DFT results

lanthanum iron aluminum oxide La2FeAlO6 in I4/m
functional: HSE06 hybrid DFT
remark: not the ground state
lattice parameter along the a axis: 5.430 Å
c: 7.759 Å
ρ_calc: 6.629 g cm⁻³
avg. NN distance rNN: 2.026 Å
shortest nearest-neighbor distance: 1.892 Å

cesium rubidium cadmium antimonide CsRbCd2Sb2 in P4mm
functional: r2SCAN meta-GGA
lattice parameter along the a axis: 4.947 Å
c: 8.870 Å

lithium tantalum niobium oxide Li2TaNbO6 in P4mm
functional: r2SCAN meta-GGA
lattice parameter along the a axis: 5.527 Å
c: 4.070 Å

O1-NiO2 in P-3m1, Cd substituting for Ni, 11.1% Cd
functional: r²SCAN+D3(BJ)
lattice parameter along the a axis: 2.833 Å
c: 4.368 Å
average bond length at the dopant site (6 nearest neighbors): 2.103 Å
relative change in volume per atom: 3.743 %

Nb2W3Mo2 in R-3m
functional: r2SCAN meta-GGA
lattice parameter along the a axis: 4.516 Å
c: 19.39 Å

In2Ga2SeTe3 in P3m1, lead substituting for indium (site 1 of 2), 1/8 substitution
functional: r²SCAN+D3(BJ)
lattice parameter along the a axis: 4.147 Å
c: 17.21 Å
average bond length at the dopant site (4 nearest neighbors): 3.126 Å
relative change in volume per atom: 0.979 %

L21 ScAg2In, copper substituting for silver, 1/16 substitution
functional: r2SCAN meta-GGA
lattice parameter along the a axis: 6.719 Å
average bond length at the dopant site (8 nearest neighbors): 2.839 Å
relative change in volume per atom: -0.918 %

AlB2-type zirconium diboride, vanadium substituting for zirconium, 1/8 substitution
functional: r2SCAN meta-GGA
lattice parameter along the a axis: 3.144 Å
c: 3.505 Å
average bond length at the dopant site (12 nearest neighbors): 2.484 Å
relative change in volume per atom: -2.742 %

gamma-TiAl in P4/mmm, Ru substituting for Ti, 12.5% Ru
functional: r2SCAN meta-GGA
lattice parameter along the a axis: 2.793 Å
c: 4.020 Å
average bond length at the dopant site (12 nearest neighbors): 2.792 Å
relative change in volume per atom: -2.310 %

Ga8Te4SeS3 in Pm, bromine substituting for tellurium (site 4 of 4), 1/8 substitution
functional: r²SCAN+D3(BJ)
lattice parameter along the a axis: 6.678 Å
cell parameter along the b axis: 3.858 Å
c: 16.38 Å
relative change in volume per atom: -0.458 %

Nb4VN5 in P-6m2
functional: r2SCAN meta-GGA
lattice parameter along the a axis: 2.918 Å
c: 14.14 Å

barium silver antimonide BaAg2Sb2 in Cmme
functional: r2SCAN meta-GGA
lattice parameter along the a axis: 6.838 Å
cell parameter along the b axis: 6.849 Å
c: 11.67 Å

V-Mo-Pd compound V3Mo2Pd in P4/mmm, niobium substituting for vanadium (next to 4 Mo, 4 Pd and 6 V), 1/12 substitution
functional: r2SCAN meta-GGA
lattice parameter along the a axis: 3.094 Å
c: 9.107 Å
average bond length at the dopant site (14 nearest neighbors): 2.886 Å
relative change in volume per atom: 1.353 %

LiCd2GaS4 in I-42m
functional: r2SCAN meta-GGA
lattice parameter along the a axis: 5.749 Å
c: 11.01 Å

Ti-Co-Sn compound TiCoSn in Pnma, zinc substituting for tin, 1/8 substitution
functional: r2SCAN meta-GGA
lattice parameter along the a axis: 8.256 Å
cell parameter along the b axis: 4.080 Å
c: 5.913 Å
average bond length at the dopant site (10 nearest neighbors): 2.720 Å
relative change in volume per atom: -1.403 %

AcAt3, (0001) slab, thickness t ≈ 12 Å
functional: DFT (PBEsol)
lattice parameter along the a axis: 9.088 Å
avg. NN distance rNN: 3.407 Å
geometric thickness (center to center of the outermost atoms): 10.42 Å

In4GeS3 in Pmmn
functional: r2SCAN meta-GGA
lattice parameter along the a axis: 5.597 Å
cell parameter along the b axis: 8.665 Å
c: 8.585 Å
ρ_calc: 5.010 g cm⁻³
avg. NN distance rNN: 2.636 Å
shortest nearest-neighbor distance: 2.597 Å

Hf-Ru-Zn compound Hf5RuZn4 in P4/mmm, zirconium substituting for hafnium (site 1 of 3), 1/20 substitution
functional: r2SCAN meta-GGA
lattice parameter along the a axis: 3.261 Å
c: 16.48 Å
average bond length at the dopant site (8 nearest neighbors): 2.866 Å
relative change in volume per atom: 0.199 %

magnesium cadmium zinc telluride MgCd2ZnTe4 in Pm, silver substituting for zinc, 1/4 substitution
functional: DFT (PBEsol)
lattice parameter along the a axis: 7.813 Å
cell parameter along the b axis: 4.514 Å
c: 7.846 Å
average bond length at the dopant site (4 nearest neighbors): 2.753 Å
relative change in volume per atom: 0.288 %

NbPtB in Cmcm, P substituting for B, 1 in 10
functional: r2SCAN meta-GGA
lattice parameter along the a axis: 3.481 Å
cell parameter along the b axis: 13.93 Å
c: 3.191 Å
average bond length at the dopant site (2 nearest neighbors): 1.976 Å
relative change in volume per atom: 1.728 %

chalcopyrite CuBSe2 in I-42d, gallium substituting for copper, 1/8 substitution
functional: r2SCAN meta-GGA
lattice parameter along the a axis: 5.403 Å
c: 9.549 Å
average bond length at the dopant site (4 nearest neighbors): 2.620 Å
relative change in volume per atom: 3.105 %

α-lead(II) oxide in P4/nmm, ruthenium substituting for lead, 1/16 substitution
functional: r²SCAN+rVV10
lattice parameter along the a axis: 3.983 Å
c: 4.932 Å
average bond length at the dopant site (4 nearest neighbors): 2.006 Å
relative change in volume per atom: -1.349 %

barium iron rhodium phosphide BaFeRhP2 in I-4m2
functional: r2SCAN meta-GGA
lattice parameter along the a axis: 3.875 Å
c: 12.59 Å
ρ_calc: 6.289 g cm⁻³
avg. NN distance rNN: 2.489 Å
shortest nearest-neighbor distance: 2.268 Å

NaYPO4F in C2/m
functional: r2SCAN meta-GGA
lattice parameter along the a axis: 8.916 Å
cell parameter along the b axis: 6.936 Å
c: 6.472 Å

BaBOF3 in P21/c, selenium substituting for fluorine (site 2 of 3), 1/24 substitution
functional: HSE06 hybrid DFT
lattice parameter along the a axis: 4.842 Å
cell parameter along the b axis: 16.08 Å
c: 4.397 Å
average bond length at the dopant site (14 nearest neighbors): 3.294 Å
relative change in volume per atom: 6.289 %

Hf-Au-Zn compound HfAuZn4 in P6/mmm
functional: r2SCAN meta-GGA
lattice parameter along the a axis: 4.300 Å
c: 5.902 Å
ρ_calc: 11.19 g cm⁻³
avg. NN distance rNN: 2.618 Å
shortest nearest-neighbor distance: 2.483 Å

lutetium zirconium oxide Lu2ZrO5, (001) slab, film thickness ~11 Å, plane indexed on the ordered lattice
functional: DFT (PBEsol)
lattice parameter along the a axis: 4.043 Å
cell parameter along the b axis: 10.90 Å
avg. NN distance rNN: 2.063 Å
geometric thickness (center to center of the outermost atoms): 8.963 Å

wurtzite-stannite Ag2ZnSiS4, gallium substituting for silicon, 1/4 substitution
functional: r2SCAN meta-GGA
lattice parameter along the a axis: 7.330 Å
cell parameter along the b axis: 7.061 Å
c: 6.464 Å
average bond length at the dopant site (4 nearest neighbors): 2.274 Å
relative change in volume per atom: 0.657 %

Co-Al compound Co2Al5 in P63/mmc, gallium substituting for cobalt (12-fold site), 1/8 substitution
functional: r2SCAN meta-GGA
lattice parameter along the a axis: 7.702 Å
c: 7.544 Å
average bond length at the dopant site (12 nearest neighbors): 2.683 Å
relative change in volume per atom: 2.787 %

Sn2AsTe in R3m, germanium substituting for arsenic, 1/7 substitution
functional: r2SCAN meta-GGA
lattice parameter along the a axis: 4.136 Å
c: 23.12 Å
average bond length at the dopant site (6 nearest neighbors): 2.897 Å
relative change in volume per atom: -1.793 %

HfZr7N8 in P-6m2
functional: r2SCAN meta-GGA
lattice parameter along the a axis: 3.181 Å
c: 21.92 Å

delafossite ScAgO2
functional: HSE06 hybrid DFT
lattice parameter along the a axis: 3.224 Å
c: 18.57 Å
ρ_calc: 5.508 g cm⁻³
avg. NN distance rNN: 2.087 Å
average distance between Ag and its 2 nearest neighbours: 2.075 Å
measured: a = 3.211, c = 18.538 Å (3-layer polytype, powder)